Compound & Symmetry & Case & experiment & Functional & Remark & Result \\
\hline
Pt$_2$Ni$_3$Cu$_5$ & P-6m2 & $\mathrm{Au_{Pt}}$ center, 16.7% Au substitution & - & DFT (r2SCAN) & doubtful: the cells may be in different spin or electronic states, so their differences needn't come from the stated change & density of states within about 0.4 eV of the Fermi level 0.831 states/eV per atom; net spin moment of the cell 3.242 μB \\
BaZn & - & (110)-oriented film, ~11 Å thick, outermost Ba replaced by La & - & DFT (PBEsol) & - & mean distance to the nearest neighbour 3.185 Å; height between the outermost atoms 7.979 Å; distance from a replaced site to the nearest atom of the rest of the film 3.025 Å \\
Pd$_2$Ge & I4/mmm & - & - & PBEsol+DMFT & - & largest lasting moment of a d shell in the paramagnet 0.000 μB; largest instantaneous moment of a d shell 0.754 μB \\
Hf$_3$NbAl$_8$ & R3m & $\mathrm{V_{Hf}}$[0] center (next to 12 Al and 4 Hf), 48-site supercell & - & r²SCAN+SOC & - & density of states within about 0.4 eV of the Fermi level 0.396 states/eV per atom \\
Y$_2$BiTe & R-3m & (11-20) surface plane, 8.7 Å thick layer & - & DFT (r2SCAN) & - & calculated band gap 0.0 eV \\
Cs$_2$PbTe$_2$ & C2/c & $\mathrm{P_{Te}}$ center, substitution level 1/12 & - & r²SCAN+rVV10 & - & net spin moment of the cell 1 μB; largest spin moment on one atom 0.212 μB \\
Ti$_6$MoCu & I4/mmm & $\mathrm{V_{Cu}}$[0] center, 32-atom host supercell, chemical potentials taken from the elemental phases & - & vdW-DF-cx & doubtful: it includes the strain energy of another functional's geometry & defect formation energy 1.9 eV \\
FeCo$_2$NiPd & P-1 & - & - & PBEsol+DMFT & - & largest lasting moment of a d shell in the paramagnet 2.162 μB; largest instantaneous moment of a d shell 2.556 μB \\
cubic inverse perovskite Ca$_3$GeO & - & $\mathrm{Te_{Ge}}$ center, substitution level 1/8 & - & DFT (r2SCAN) & doubtful: the k-mesh, or the interpolation on it, may be too coarse & substitution energy -0.4 eV \\
Cs2RbFeF6 & Fm-3m & - & - & N12 & - & largest spin moment on one atom 4.064 μB \\
Ti$_2$SiN & P6$_3$/mmc & - & - & r²SCAN+D3(BJ)-ATM & - & density of states within about 0.4 eV of the Fermi level 0.391 states/eV per atom \\
Ge7SSe5Te & Cm & neutral H interstitial, 42-atom cell, from the pure elements & - & vdW-DF3-opt2 & doubtful: it includes the strain energy of another functional's geometry & defect formation energy 1.3 eV \\
IrCo & R-3m & (10-11) surface plane, 4.5 Å thick layer & - & hybrid DFT (HSE06) & doubtful: the cells may be in different spin or electronic states, so their differences needn't come from the stated change & net moment 1.2 μB/atom \\
Mo$_3$Se$_3$I & R-3 & - & - & HSEsol & - & density of states within about 0.4 eV of the Fermi level 0.402 states/eV per atom \\
SnAu2F8 & P-1 & sheet, 1 layer & - & HSE06+D3(BJ) & doubtful & mean electron mass 2.48 m_e \\
ordered ZrS$_{1.5}$Te$_{0.5}$ & C2/m & $\mathrm{Br_{S}}$ center (site 2 of 3), substitution level 1/18 & - & HSE06+D3(BJ) & - & calculated widest gap near the Fermi level 0.494 eV; calculated gap between filled and empty levels 0.000 eV \\
CaY4Rh5 & P4/mmm & (110) surface, 4.8 Å film & - & DFT (r2SCAN) & - & density of states within about 0.2 eV of the Fermi level 0.526 states/eV per atom \\
Nb$_8$CN$_3$ & P-3m1 & $\mathrm{V_{N}}$[0] center (site 1 of 2), 48-atom host supercell, chemical potentials taken from the elemental phases & - & DFT (PBEsol) & - & defect formation energy 3.6 eV \\
La3FeAl3Si2 & P-62m & - & - & r²SCAN+rVV10 & - & density of states within about 0.2 eV of the Fermi level 0.540 states/eV per atom \\
Ca$_4$HfNb$_3$N$_8$ & R-3m & - & - & DFT (PBEsol) & - & energy of formation -1.4 eV/atom \\
ordered Sn$_{0.5}$Ge$_{0.5}$S$_{0.5}$Te$_{0.5}$ & Pm & - & - & rVV10 & - & hole mass (harmonic mean over directions) 0.274 m_e; shear modulus (Hill average) 15.79 GPa; Young's modulus (Hill average) 39.55 GPa; Poisson's ratio (Hill average) 0.252 \\
Co$_3$PdNi$_2$ & P4/mmm & - & - & HISS & - & density of states within about 0.2 eV of the Fermi level 0.431 states/eV per atom; spin polarisation near the Fermi level -52.87 %; largest spin moment on one atom 2.276 μB \\
YTaN$_2$O & Pnma & (110) surface plane, 9.2 Å thick layer & bulk YTaN2O (alloy, Pnma): band gap = 2.1 eV (diffuse reflectance) & r²SCAN+rVV10 & - & calculated smallest direct gap 2.312 eV \\
ScAgTe$_2$ & P-3m1 & - & - & PET-MAD-S 1.6+D3(BJ) (machine-learned potential) & - & bulk modulus 59 GPa \\
Zr2Pd9Al & P4/mmm & neutral Al-on-Pd antisite (site 3 of 4), 24-atom cell, from the pure elements & - & SevenNet-0 (machine-learned potential) & - & defect formation energy 0.0 eV \\
FeCo5Pt4 & Amm2 & - & - & DFT (r2SCAN) & - & density of states within about 0.4 eV of the Fermi level 0.811 states/eV per atom; spin polarisation near the Fermi level -58.12 %; largest spin moment on one atom 3.070 μB \\
TiTaSn & I4/mmm & - & - & hybrid DFT (HSE06) & - & density of states within about 0.2 eV of the Fermi level 0.423 states/eV per atom \\
ordered Sn$_{0.25}$Ge$_{0.75}$Se$_{0.125}$Te$_{0.875}$ & P1 & $\mathrm{Sn_{i}}$[0] center, 32-atom host supercell, chemical potentials taken from the elemental phases & - & DFT (PBEsol) & - & defect formation energy 1.9 eV \\
Mn$_2$Co$_5$RhAl$_8$ & I4/mmm & - & - & DFT (PBEsol) & - & density of states within about 0.4 eV of the Fermi level 0.506 states/eV per atom; spin polarisation near the Fermi level -22.16 %; largest spin moment on one atom 1.942 μB; energy of mixing from MnCo3Al4 and MnRh3Al4 in the P4/mmm structure 8.911 meV/atom \\
BaTeO4 & P21/c & (001) surface, 6.8 Å film & - & hybrid DFT (HSE06) & - & calculated band gap 4.3 eV \\
Ca$_3$LaAu$_4$ & Im-3m & $\mathrm{Ca_{i}}$[0] center, 32-atom host supercell, chemical potentials taken from the elemental phases & - & WC & doubtful: it includes the strain energy of another functional's geometry & defect formation energy 2.2 eV \\
Sb$_6$Se$_6$TeS$_2$ & Cm & - & - & r²SCAN+D3(BJ) & - & energy of formation -0.3 eV/atom \\